First-principles data

Q: What does MACE-MPA-0 (machine-learned potential) give for Zn2HfSiO6 [R3]?
A: The bulk modulus K is 128 GPa.

Task: estimate the PBEsol result for CoNiAu2Sn4 [C2/m] (-3% biaxial strain in the (001) plane).
Answer: average DOS within approximately ±0.2 eV of the Fermi level 0.470 states/eV per atom, strain energy per atom 17.28 meV/atom and average in-plane stress (tensile positive) -4.855 GPa

Q: What does WC give for TaP [P-6m2]?
A: The average DOS within approximately ±0.2 eV of the Fermi level is 0.148 states/eV per atom and the ⟨vF⟩ is 4.145 10⁵ m/s.

Q: What does MACE-MPA-0 (machine-learned potential) give for Au4CuAl5 [P-6m2] (remark: doubtful: it relaxed to a cell whose proportions differ from the given one's by over 8%)?
A: The bulk modulus K is 91 GPa.

Q: What does non-SCC DFTB (tight binding) give for α-cristobalite SiO2 [P4_12_12]?
A: The average volume per atom is 13.5 Å3/atom.
When SiO2 (P41212) is measured, the volume is 14.35 Å³/atom (diffraction).

Task: estimate the LAK result for Cd3Bi2 [Pn-3m] (remark: doubtful: it includes the strain energy of another functional's geometry).
Answer: E_form 0.16 eV atom⁻¹

Task: estimate the HSE03 result for a sheet of MoSe2 (-2.4% uniaxial strain in its plane, at right angles to a shortest lattice vector).
Answer: VBM depth below vacuum 5.56 eV

Q: What does PBE+U give for ScCu2InO4 [P2/m]?
A: The calculated band gap is 1.52 eV.

Q: What does HSE06@PBE give for Rb3Cl2Br [P-6m2] (uniaxial strain ε = -2.4% along [0001])?
A: The calculated direct band gap is 5.451 eV.

Task: estimate the PBEsol result for KNbO3 [Pm-3m] (+1.5% isotropic strain within the (001) plane).
Answer: ρ 4.605 g cm⁻³, average distance from each atom to its closest neighbor 2.169 Å, shortest bond length from K to its first coordination sphere 2.832 Å, maximum distance from K to its first-shell neighbors 2.861 Å and strain along the (001) plane normal -0.531 %
In the lab, unstrained KNbO3 (cubic perovskite, Pm-3m) shows a density of 4.634 g/cm³ (calculated from crystal structure).

Task: estimate the PW91 result for CdPbSSe [P3m1].
Answer: conduction-band effective mass 0.23 m₀

Task: estimate the GFN1-xTB (tight binding) result for GeC [Cm].
Answer: average volume per atom 12.7 Å3/atom

Task: estimate the rev-vdW-DF2 result for FeCl2 [C2/m] (-1.5% isotropic strain within the (001) plane) (remark: not the ground state).
Answer: a-axis length 6.120 Å, unit-cell edge length b 3.393 Å, c 6.173 Å, ρ 3.479 g cm⁻³, average distance from each atom to its closest neighbor 2.440 Å and shortest bond length from Cl to its first coordination sphere 2.440 Å
Measurements on unstrained FeCl2 (hexagonal, R-3m) find a density of 3.16 g/cm³ (298 K).

Q: What does PBEsol give for tetragonal CsO2 (under 2 GPa) (remark: without LO-TO splitting)?
A: The ω_max(Γ) is 1197 cm⁻¹.
When CsO2 (I4/mmm) at ambient pressure is measured, the highest zone-centre phonon is 1134 cm⁻¹ (powder, 295 K, Raman).

Q: What does PBEsol give for LiGaSTe [Aem2] (remark: doubtful)?
A: The direction-averaged hole mass mh (harmonic mean) is 0.766 m₀.

Task: estimate the MACE-MPA-0 (machine-learned potential) result for TiTaNbCo9 [P4mm] (under biaxial strain of +3% in the (110) plane, other dimensions fixed).
Answer: strain energy per atom 32.29 meV/atom and average in-plane stress (tensile positive) 13.46 GPa